Simulation summary

When monoclinic ordered Ba₀.₅Sr₀.₅Zr₀.₅Ti₀.₅O₃ (space group Pm) ((1+1) SL) is calculated with r2SCAN (remark: doubtful), the effective mass of electrons is 2.19 m0.
When monoclinic ordered Hf₀.₅Zr₀.₅SnO₄ (space group P2₁) ((2+2) SL) is calculated with mBJ, the effective mass of electrons is 0.51 m0.
We ran r2SCAN on Sr2ZrTiO6 (space group P4/mmm) (1 + 1 superlattice) (remark: doubtful) and found that its effective mass of electrons is 0.73 m0.
When trigonal ordered Cd₀.₂₅Hg₀.₂₅Zn₀.₅S₀.₅Se₀.₅ (space group P3m1) ((1+1) SL) is calculated with r2SCAN, the effective mass of electrons is 0.11 m0.
When monoclinic Al₃Ga₃P₂As₂Sb₂ (space group Pc) ((2+2) SL) is calculated with PBE (remark: doubtful), the effective mass of electrons is 0.16 m0.
We ran LDA on Sn2Pb2SSe3 (space group Pm) (2 + 2 superlattice) and found that its effective mass of electrons is 0.22 m0.
Experimentally, AgCl (Fm-3m) has an electron mass of 0.302 m_e. We ran PBEsol on rock-salt silver(I) chloride and found that its effective mass of electrons is 0.25 m0.
When Li2SrTa2O7 (space group I4/mmm) is calculated with PBEsol, the effective mass of electrons is 0.41 m0.
We ran rev-vdW-DF2 on monoclinic ordered BeI₀.₅Br₁.₅ (space group Cm) and found that its effective mass of electrons is 0.49 m0.
We ran PBE+D3 on tetragonal ordered Al₀.₅Ga₀.₅P (space group P4̄m2) ((1+1) SL) and found that its effective mass of electrons is 0.49 m0.
We ran PBE+D3(BJ) on trigonal ordered SnS₀.₅Se₁.₅ (space group P3m1) and found that its effective mass of electrons is 0.28 m0.
We ran r2SCAN on tetragonal ordered Al₀.₅Ga₀.₅N (space group P4̄m2) ((4+4) SL) and found that its effective mass of electrons is 0.28 m0.